Calculated properties

Crystal, Symmetry, Case, Theory, Remark, Result, measured
AuS2Sc, R-3m, -, SG4, -, frequency of the lowest Γ-point optical mode (negative values denote imaginary frequencies) 71.72 1/cm, -
BInSb2, P-4m2, -, PET-MAD-S 1.6 (machine-learned potential), -, volume per atom 26 Å3/atom, -
NbPd5Zn, P4/mmm, -, HSE06, -, K0 160 GPa, -
C4Hf2MoSi, P3m1, -, HSE06, -, elastic tensor component C33 370.6 GPa; elastic tensor component C44 8.45 GPa; ν_VRH 0.417, -
BiCsK2, Immm, -, HSE06, "doubtful: the cells may differ in a second way, such as a distortion that only some of them made, so their differences needn't come from the stated change", frequency of the highest optical mode at Γ in the computed cell 120.7 1/cm, -
NbSnSSe3, P3m1, -, HSE06+D3(BJ), -, E_f -0.6 eV atom⁻¹, -
Mg3O8Si2Zn, P-3m1, -, HSE06, -, theoretical smallest direct gap 6.100 eV, -
Ca2CdO3, Immm, -, r2SCAN, -, mh* (harmonic average over directions) 1.594 m_0, -
BaCdInPt2, F222, -, r2SCAN, -, E_f -0.7 eV atom⁻¹, -
Ta4Cr, R-3m, -, MACE-MPA-0 (machine-learned potential), -, volume per atom 17 Å3/atom, -
B2 iron monosilicide, -, at 12 GPa, PET-OMAD-S (machine-learned potential), without LO-TO splitting, top zone-centre optical mode 363 1/cm, "FeSi (cubic B20, P213) at ambient pressure: highest zone-centre phonon = 436 cm⁻¹ (Raman scattering)"
NaBO2, I-42d, -, HSE06, -, electron effective mass 0.54 m_0, -
Zn3Sb6Se2S, Cm, -, r2SCAN+D3(BJ), -, average bond length from Se to its 3 closest atoms 2.438 Å; average bond length from S to its 3 closest atoms 2.306 Å, -
Bi2S2Sb2Se3Te, Cm, -, HSE06+D3(BJ), -, theoretical band gap 0.2 eV, -
zinc-blende ZnS, F-43m, +1% biaxial strain in the (110) plane, GLLB-SC, -, theoretical smallest direct gap 3.492 eV, "unstrained ZnS (sphalerite, F-43m): band gap = 3.6 eV (at Γ)"
cesium hexafluoroosmate(V), R-3m, on the lattice of FrOsF6, optB86b-vdW, -, largest local spin magnetic moment μ_spin 2.175 Bohr magnetons, -
CsMgSe3Y, Cmcm, -, r2SCAN, doubtful, electron effective mass 0.60 m_0, -
Al4InP5, I-4m2, -, r2SCAN+D3(BJ), -, volume per atom 21 Å3/atom, -
Ge3OSe5, P1, -, SevenNet-0 (machine-learned potential), -, K0 25 GPa, -
BiCl6Cs2Li, Fm-3m, -, r2SCAN, -, mass per unit volume 3.884 g/cc; avg. NN distance rNN 2.831 Å; lattice parameter along the a axis 10.59 Å; ⟨d⟩ from the Bi site to its 6 NNs 2.708 Å, -
YAlI4, C2/m, -, LDA, -, E_f -1.4 eV atom⁻¹, -
Fe3Ga, Immm, -, HSE06, -, magnetic moment per atom 2.2 μB per atom, -
B3N2P, I-4m2, -, DD-RSH-CAM, -, theoretical smallest direct gap 2.765 eV, -
Al7GaS14Sr2, P1, -, r2SCAN, -, volume per atom 24 Å3/atom, -